Computed values

Within DFT (r2SCAN), dihafnium nitride (space group P4₂/mnm, #136) (+2.4% biaxial strain in the (110) plane) is found to have a calculated E_gap of 0.00 eV. GeSi₅ (space group Cm, #8) (+1.2% biaxial strain in the (001) plane) was studied in Tersoff (force field), where its elastic strain energy equals 3.018 meV per atom and its mean biaxial stress (tension positive) equals 1.780 GPa. In2GaAlO6 (space group R3) (-2.25% uniaxial strain along [1-100], other dimensions held) was studied in HSE06@PBE, where its calculated E_gap equals 3.91 eV. ordered In₀.₅Ga₀.₅AlO₃ (space group R3, #146) was studied in WC, where its mh* (harmonic average over directions) equals 1.721 m0. A sheet of GeSb2Te4 was studied in DFT (PBE), where its average in-plane Young's modulus of the sheet equals 79.69 N/m. Within PET-OMat-S (machine-learned potential), ordered InAs₀.₇₅Sb₀.₂₅ (space group P3m1, #156) is found to have a V/N of 31.4 A^3/atom. Si2GeSn (space group R3m) (-0.5% uniaxial strain along [11-20]) was studied in DFT (PBEsol), where its V/N equals 24.3 A^3/atom. Within DFT (PBEsol), gold phosphide (Au₂P₃) (space group C2/m, #12) (+1.6% uniaxial strain along [010]) is found to have a V/N of 18.8 A^3/atom. When unstrained Au2P3 (C2/m) is measured, the volume is 18.77 Å³/atom (diffraction). LaZrNO₂ (space group I2₁2₁2₁, #24) was studied in DFT (PBEsol), where its mh* (harmonic average over directions) equals 1.176 m0. Within MACE-MPA-0 (machine-learned potential), sodium lanthanum titanate (space group P4/mmm, #123) is found to have a lowest optical phonon frequency at Γ (imaginary shown as negative) of -40.28 cm⁻¹. L12 Ni3Mn (space group Pm-3m) was studied in DFT (r2SCAN), where its compression modulus equals 186 GPa. TiSiO4 (space group Cmmm) (-1.6% biaxial strain in the (010) plane) was studied in DFT (PBE), where its lowest optical phonon frequency at Γ (imaginary shown as negative) equals 147.3 cm⁻¹. barium lanthanum iron oxide (BaLaFe₂O₆) (space group Fm3̄m, #225) (-3% uniaxial strain along [111], other dimensions held) was studied in WC, where its N(E) within ~0.2 eV of EF equals 0.315 states/eV per atom, its spin polarization P close to the Fermi level equals -45.02 % and its max. atomic spin moment ms equals 2.789 μB. Within DFT-LDA, 2H-silicon (remark: without LO-TO splitting) is found to have a highest-frequency Γ mode without LO–TO splitting of 515 cm⁻¹. Measurements on it find a highest zone-centre phonon of 516 cm⁻¹ (4-layer polytype, powder, Raman at room temperature). hcp Ni (space group P63/mmc) was studied in revPBE, where its net magnetic moment μ equals 0.66 Bohr magnetons per atom. In the lab, Ni (fcc, Fm-3m) shows a saturation moment per atom of 0.61 μB. HfZrN2 (space group P-3m1) was studied in DFT (r2SCAN), where its V/N equals 11.8 A^3/atom. indium antimonide-I was studied in WC+SOC, where its calculated E_gap equals 0.00 eV. Measurements on it find a band gap of 0.16 eV. V₅B₂Si (space group I4/mcm, #140) was studied in RPBE, where its calculated E_gap equals 0.00 eV. Within DFT (PBEsol), cesium iodide (space group Fm3̄m, #225) is found to have a D_calc of 3.879 g/cm³, an avg. NN distance rNN of 3.817 Å, an a-axis length of 7.634 Å and a mean bond length between the I site and its 6 nearest neighbours of 3.817 Å. Experimentally, CsI (Fm-3m) has a = 7.66 Å (β, rock-salt). Experimentally, CsI (Pm-3m) has a density of 4.51 g/cm³ (298 K, unactivated). Within DFT (PBEsol), ordered CuIn₀.₅Al₀.₅O₂ (space group Imm2, #44) (-3% biaxial strain in the (100) plane, other dimensions held) (remark: doubtful) is found to have an elastic strain energy of 32.95 meV per atom. Within PBEsol+SOC, the Hf-Al compound HfAl (space group P4/mmm, #123) (on the lattice of TiAl) is found to have a calculated E_gap of 0.00 eV. Within HSE06@PBE, gallium aluminum nitride (GaAl₂N₃) (space group Pm, #6) (+1% uniaxial strain along [010]) is found to have a calculated E_gap of 4.29 eV. Experiment gives GaAl2N3 (alloy, P63mc) a band gap of 4.87 eV (film, optical transmittance and reflectance). stannite CZTS was studied in vdW-DF-cx, where its elastic stiffness c44 equals 39.66 GPa. ordered Zr₀.₅Ti₀.₅Si (space group Pmmm, #47) was studied in DFT (PBE), where its maximum first-shell Si–neighbour separation r_max equals 2.957 Å. alpha-gallium oxide (space group R3̄c, #167) (+1.2% uniaxial strain along [0001]) was studied in DFT (PBE), where its a-axis length equals 5.053 Å, its c equals 13.81 Å, its D_calc equals 6.118 g/cm³, its avg. NN distance rNN equals 1.957 Å, its shortest Ga nearest-neighbour distance equals 1.957 Å and its maximum first-shell Ga–neighbour separation r_max equals 2.113 Å. As measured, unstrained Ga2O3 (α, R-3c) has a = 4.98, c = 13.43 Å and a density of 6.44 g/cm³ (X-ray density). Within DFT (r2SCAN), ordered Mg₀.₂Zn₀.₈O (space group C2/m, #12) (-1.5% biaxial strain in the (001) plane) is found to have a maximum first-shell Zn–neighbour separation r_max of 2.169 Å and a relative change in the (001) interplanar spacing of 1.500 %. Within WC, gallium antimonide (space group I4̄m2, #119) (at 1 GPa) is found to have a N(E) within ~0.2 eV of EF of 0.387 states/eV per atom and a Fermi-surface average of vF of 12.04 10⁵ m/s. ordered Ge₀.₂₅Si₀.₇₅ (space group C2/m, #12) (at 1 GPa) was studied in GFN1-xTB (tight binding), where its lowest optical phonon frequency at Γ (imaginary shown as negative) equals 76.02 cm⁻¹. sodium gadolinium oxide (NaGdO₂) (space group I4₁/amd, #141) was studied in DFT (PBEsol), where its net magnetic moment μ equals 1.75 Bohr magnetons per atom. β-bismuth monoiodide (+3% biaxial strain in the (001) plane) was studied in revPBE+D3, where its electron effective mass equals 0.20 m0. When BiI (C2/m) is measured, the electron mass is 0.15 m_e (2.6e+18 carriers per cm³, in the basal plane, Shubnikov-de Haas cyclotron mass). the Eu-Ga-Sn compound EuGaSn (space group Cmcm, #63) was studied in PBE+U, where its net magnetic moment μ equals 0.00 Bohr magnetons per atom. Ti2Ag (space group I4/mmm) was studied in CHGNet 0.3.0 (machine-learned potential) (remark: doubtful: it relaxed to a cell whose proportions differ from the given one's by over 8%), where its V/N equals 17.5 A^3/atom.